At the DFT-r2SCAN level, the (001) surface of tantalum niobium germanide (TaNb2Ge6) (space group C222) (thickness t = 13.5 Å) shows a work function of 4.29 eV.

At the DFT-r2SCAN level, the (010) surface of FePt3Ni4 (space group Immm) (7.5 Å film) shows a work function of 5.07 eV.

According to DFT-r2SCAN, the (11-20) surface of RuCo3 (space group P-6m2) (7.7 Å film) has a work function of 4.41 eV.

At the PBEsol+SOC level, the (110) surface of FeRh2Al3 (space group P4/mmm) (4.1 Å film) shows a work function of 4.70 eV.

At the DFT-r2SCAN level, the (100) surface of Y2Mo2Ge2C (space group C2/m) (thickness t = 13.7 Å) shows a work function of 3.47 eV.

According to DFT-PBEsol, the (100) surface of La2Sc2Bi2P (space group I4/mmm) (7.3 Å film) has a work function of 3.33 eV.

At the DFT-r2SCAN level, the (11-20) surface of silver chromium telluride (AgCrTe2) (space group R-3m) (thickness t = 3.9 Å) shows a work function of 5.25 eV.

In the lab, WTe2 (Pmn21) shows a work function of 4.9 eV ((001) face, laser ARPES). At the r2SCAN+D3(BJ) level, a two-dimensional structure of 1T'-WTe2 (space group P21/m) (layer number N = 1) shows a work function of 4.61 eV.